| compound | symmetry | system | method | remark | result | measured |
|---|---|---|---|---|---|---|
| alpha-molybdenum monoboride | - | (110) surface, slab thickness = 5.5 Å | GGA-PBEsol | - | electron work function 4.69 eV | - |
| TaWMoP3 | Cm | - | vdW-DF-C09 | doubtful: it includes the strain energy of another functional's geometry | formation enthalpy -0.69 eV atom⁻¹ | - |
| NiSnSb₂ | R3m | (112̄0) surface, slab thickness = 4.2 Å | GGA-PBE | - | electron work function 4.43 eV | - |
| HfZrTaN₃ | I4mm | - | r²SCAN | - | DOS within ~0.4 eV of EF 0.312 states/eV per atom | - |
| cubic SrTiO3 | Pm-3m | neutral Ti vacancy, 35-atom cell | GGA-PBEsol | - | M_tot per cell 4 μB; maximum local spin moment 0.299 μB | - |
| Ge₂SiN₄ | Cc | neutral Ge-site vacancy (V_Ge) (site 1 of 2), supercell of 28 atoms | GGA-PBEsol | - | M_tot per cell 4.001 μB | - |
| Cd₂HgSe₃ | P3m1 | - | PBEsol0 | - | theoretical band gap 1.18 eV | - |
| Al₃B₂P₂As₃ | R3m | (112̄0) surface, slab thickness = 7.5 Å | GGA-PBEsol | - | valence band maximum below the vacuum level 5.21 eV | - |
| TaNbC₂ | R3̄m | - | PET-MAD-S 1.6 (machine-learned potential) | - | V/N 11.2 A^3/atom | - |
| InAlN₂ | P3m1 | - | PET-OMAD-S (machine-learned potential) | - | V/N 12.9 A^3/atom | - |
| A15 Nb3Ga | Pm-3n | Si substituting for Ga, 1 in 8 | GGA-PBE | - | DOS within ~0.4 eV of EF 1.193 states/eV per atom | - |
| Sr₂TiTaO₆ | P4/mmm | neutral O-site vacancy (V_O) (next to 1 Ta and 1 Ti), 30-site supercell, all Δμ = 0 relative to the elemental phases | GGA-PBE | - | E_f 6.22 eV | - |
| YSc₂N₃ | P3̄m1 | (101̄0) surface, slab thickness = 11.3 Å | LDA | doubtful: it includes the strain energy of another functional's geometry | surface energy σ 3.28 J/m² | - |
| willemite-II trisilicon tetranitride | - | neutral interstitial O (Oᵢ), supercell of 56 atoms | PBE0+D4 | - | theoretical width of the largest electronic gap close to EF 5.910 eV; theoretical HOMO-LUMO energy gap ΔEHL 5.910 eV | undoped Si3N4 (amorphous): band gap = 5.0 eV (stoichiometric) |
| RbAuI₃ | C2/m | - | GGA-PBEsol | - | V/N 39.1 A^3/atom | volume = 40.85 Å³/atom (295 K, diffraction) |
| PdAu | - | (112̄0) surface slab, ~7 Å thick ({110} of the parent cubic lattice), outermost Pd replaced by Ag | GGA-PBE | - | average distance from each atom to its closest neighbor 2.835 Å; thickness between the outermost atoms 5.812 Å; nearest-neighbour distance from a substitution site to the rest of the slab 2.834 Å | - |
| WMo | Cmmm | (010) surface, slab thickness = 11.2 Å | GGA-PBE | - | average distance from each atom to its closest neighbor 2.687 Å; slab thickness d between the centres of the outermost atoms 8.809 Å; separation of the closest pair of atoms 2.671 Å | - |
| GaAl₆As₅Sb₂ | Cm | neutral Al-site vacancy (V_Al) (site 6 of 6), supercell of 42 atoms | r²SCAN | - | mean outward displacement of first-shell atoms from the defect site -0.057 Å; largest displacement of a host atom 0.230 Å | - |
| CdZnS2 | R3m | (11-20) surface, 7.9 Å film | GGA-PBEsol | - | surface energy σ 0.40 J/m² | - |
| KTiS₂ | R3̄m | (112̄0) surface, slab thickness = 3.7 Å | GGA-PBE | - | surface energy σ 0.16 J/m² | - |
| Mg₂Cu | Fddd | (010) surface, slab thickness = 6.7 Å | PET-MAD-S 1.6 (machine-learned potential) | - | surface energy σ 1.13 J/m² | - |
| W₆C₅ | C2/m | - | MACE-MPA-0 (machine-learned potential) | without LO-TO splitting | highest Γ-point phonon frequency 641 cm-1 | - |
| TaW₂MoN₄ | Amm2 | C-for-N substitution (C_N) (next to 2 Ta and 4 W), 25% C doping | GGA-PBEsol | - | DOS within ~0.4 eV of EF 0.358 states/eV per atom | - |
| α-zinc(II) chloride | - | (110) surface, slab thickness = 5.8 Å | HSE06@PBE | - | theoretical Eg^dir 5.801 eV | - |